{"formula": "4H-SiC", "case": "uniaxial strain ε = -2% along [11-20]", "xc": "LAK", "volume [Å³ per atom]": 10.2, "experiment": "unstrained SiC (R3m): volume = 10.36 Å³/atom (diffraction)"}
{"formula": "LiBiHf2O6", "sg": "#225", "xc": "PBEsol", "calculated smallest direct gap [eV]": 1.026}
{"formula": "α-Co", "sg": "#194", "case": "-0.8% biaxial strain parallel to (0001)", "xc": "PBEsol", "strain normal to the (0001) plane [%]": 0.470}
{"formula": "MnAs2O6", "sg": "P-31m", "xc": "PBE", "volume [Å³ per atom]": 10.9}
{"formula": "KCuSeO6", "sg": "#149", "case": "external pressure of 12 GPa", "xc": "mBJ", "hole mass (harmonic mean over directions) [m_e]": 3.810}
{"formula": "Sr2ZrPbO6", "sg": "#123", "case": "in the unit cell of Ba2ZrPbO6", "xc": "PBEsol", "mean distance to the nearest neighbour [Å]": 2.274, "mean distance from the Sr site to its 12 nearest neighbours [Å]": 2.994}
{"formula": "rhodochrosite (MnCO3)", "sg": "#167", "xc": "LAK", "net magnetic moment [μB per atom]": 0.00}
{"formula": "Mo3CrN4", "sg": "#12", "case": "uniaxial strain ε = +1.5% along [0001]", "xc": "HSE06", "calculated band gap [eV]": 0.00}
{"formula": "GeSi2O6", "sg": "#21", "case": "-0.8% biaxial strain parallel to (001)", "xc": "PBEsol", "longest distance from Ge to its first shell of neighbours [Å]": 1.729, "strain normal to the (001) plane [%]": 0.985}
{"formula": "ZrTiS3Se", "sg": "P3m1", "case": "+3.6% shear strain between [1-100] and [0001]", "xc": "r2SCAN+D3(BJ)", "calculated band gap [eV]": 0.26}
{"formula": "InGa2AlS6", "sg": "#8", "xc": "PBE", "mean distance from the S site to its first shell of neighbours [Å]": 2.409}
{"formula": "AuPb4", "sg": "#68", "case": "starting from the Aba2 structure", "xc": "AM05", "calculated band gap [eV]": 0.00}
{"formula": "Ge2V2Te5", "sg": "P-3m1", "case": "P-3m1 order with 0% unlike pairs", "xc": "vdW-DF-C09", "remark": "doubtful: it includes the strain energy of another functional's geometry", "formation energy [eV per atom]": -0.05}
{"formula": "Ge3SiO8", "sg": "P2", "case": "-1% biaxial strain in the (001) plane", "xc": "r2SCAN", "energy relative to the unstrained cell [meV/atom]": 3.214, "mean in-plane stress, positive in tension [GPa]": -5.444}
{"formula": "Hf2SnSiO8", "sg": "#119", "case": "-1% biaxial strain parallel to (001)", "xc": "PBE0@PBE", "calculated band gap [eV]": 6.10}
{"formula": "ScTaO4", "sg": "#65", "xc": "MACE-MPA-0 (machine-learned potential)", "shear modulus (Hill average) [GPa]": 89.83, "Young's modulus (Hill average) [GPa]": 232.3, "Poisson's ratio (Hill average)": 0.293, "longitudinal speed of sound in a polycrystal [km/s]": 6.824, "transverse speed of sound in a polycrystal [km/s]": 3.691, "elastic Debye temperature [K]": 533.2}
{"formula": "In3Al3PSb5", "sg": "#6", "xc": "PET-OMAD-S (machine-learned potential)", "remark": "without LO-TO splitting", "highest zone-center phonon frequency [cm⁻¹]": 385}
{"formula": "Ge2ZrSnO6", "sg": "#160", "case": "+1% biaxial strain parallel to (10-10)", "xc": "LAK", "energy relative to the unstrained cell [meV/atom]": 1.326, "mean in-plane stress, positive in tension [GPa]": 1.776}
{"formula": "wurtzite GaSb", "sg": "P63mc", "xc": "PBE+D3(BJ)", "remark": "doubtful: the gap is so narrow that the bands may be crossed or inverted", "calculated band gap [eV]": 0.13, "experiment": "GaSb (P63mc): band gap = 0.84 eV (nanostructure, monochromated valence EELS onset)"}
{"formula": "HfZrNbN3", "sg": "#164", "xc": "PBEsol", "remark": "doubtful: it includes the strain energy of another functional's geometry", "formation energy [eV per atom]": -1.78}
{"formula": "Li4V3GaO8", "sg": "#12", "xc": "PBE+U", "volume [Å³ per atom]": 9.4}
{"formula": "AsF5", "sg": "I4/m", "case": "-1.6% biaxial strain in the (001) plane", "xc": "PBE+D3", "remark": "doubtful: it relaxed to a cell whose proportions differ from the given one's by over 8%", "energy relative to the unstrained cell [meV/atom]": 1.144, "mean in-plane stress, positive in tension [GPa]": -1.010}
{"formula": "CuSbCl4", "sg": "#10", "xc": "PBE+D3(BJ)", "lowest optical phonon at the zone centre (negative if imaginary) [cm⁻¹]": -83.99}
{"formula": "CuCrO2", "sg": "R-3m", "xc": "PBE", "volume [Å³ per atom]": 11.2, "experiment": "volume = 10.91 Å³/atom (diffraction)"}